* Ga$_{2}$SbAs (space group I$\bar{4}$2d): r2SCAN+rVV10 bulk elastic modulus 64 GPa
* CdZnSeS (space group R3m): Boltzmann equation in r2SCAN+rVV10 proportion of κ$_{L}$ due to wave-like phonon tunnelling at 300 K (Boltzmann equation, r2SCAN) 1.59 %, κ$_{L}$ anisotropy (max/min) at 300 K from the r²SCAN phonon BTE 1.08, 300 K lattice thermal conductivity (LTC) in the lowest-κ direction from r2SCAN Boltzmann transport calculations 5.03 W/mK, r2SCAN BTE mode-averaged phonon linewidth normalized by frequency at 300 K 3.09 %, average κ$_{L}$ at 300 K (BTE, r2SCAN) 5.17 W/mK
* BaGa2B2O7 (space group Cmcm): r2SCAN atomic volume 12.4 A^3/atom; vs experiment: volume = 12.36 Å³/atom (diffraction)
* Hf$_{2}$CS MAX phase: r2SCAN heat of formation -1.50 eV atom⁻¹
* Sc$_{3}$O$_{4}$Br (space group Cmcm): r2SCAN volumetric mass density 4.11 g/cm³, energy relative to competing phases 28 meV atom⁻¹, cohesion energy 6.61 eV atom⁻¹
* cubic AlSb: perturbation theory (r2SCAN) high-frequency dielectric constant used as input to AMSET 10.2
* Be$_{2}$PN$_{3}$ (space group Cmc2$_{1}$): r2SCAN+rVV10 volumetric mass density 3.24 g/cm³, energy relative to competing phases -170 meV atom⁻¹, cohesion energy 5.51 eV atom⁻¹
* BiGeTe$_{3}$ (space group R$\bar{3}$): r2SCAN+D4 atomic volume 34.4 A^3/atom
* (0001) KCaBiCl$_{6}$ surface (space group P$\bar{3}$1c): r2SCAN VBM depth below vacuum 6.48 eV
* T′-phase Pr$_{2}$CuO$_{4}$: Boltzmann equation in r2SCAN+U (remark: without scattering by spins) κ$_{lat}$ anisotropy ratio (max/min) at 300 K from BTE calculations using r2SCAN with a Hubbard U correction 2.04, lowest directional κ$_{L}$ at 300 K (r2SCAN+U, phonon BTE) 4.37 W/mK, directionally averaged κ$_{L}$ at 300 K (BTE, r2SCAN+U) 7.40 W/mK, average lattice thermal conductivity at 300 K for a grain size of 50 nm (r2SCAN+U) 4.8 W/mK
* CaNb2O4 (space group Pbcn): HSE06 calculated minimum vertical gap between the valence and conduction bands 2.35 eV, calculated E$_{g}$^SOC 2.20 eV
* Mg$_{2}$ZnAl$_{3}$ (space group R$\bar{3}$m): r2SCAN calculated bandgap energy 0.00 eV
* La$_{4}$CoNi (space group P2$_{1}$/m): r2SCAN volumetric mass density 6.39 g/cm³, energy relative to competing phases 59 meV atom⁻¹, cohesion energy 4.26 eV atom⁻¹, density of states at the Fermi level 0.83 per eV per atom
* MgSnP$_{2}$ (space group I$\bar{4}$2d): r2SCAN κ$_{L}$ along the highest-κ direction at 300 K (r2SCAN, BTE) 21.53 W/mK
* SnP$_{2}$Se$_{6}$ (space group R3), carriers: holes: HSE06 (remark: or more) maximum directional hole effective mass (HSE06, without spin–orbit coupling) 50 mₑ
* Ti$_{3}$Tc$_{2}$Sn (space group P4/mmm): r2SCAN width of the energy window where the principal components of Re ε differ in sign 0.00 eV, C* (CIE L*C*h) 1, perceptual lightness L* 81, a* (redness/greenness) 0.00, CIE b* -1, lowest plasma energy ħω_p over all polarisations 1.69 eV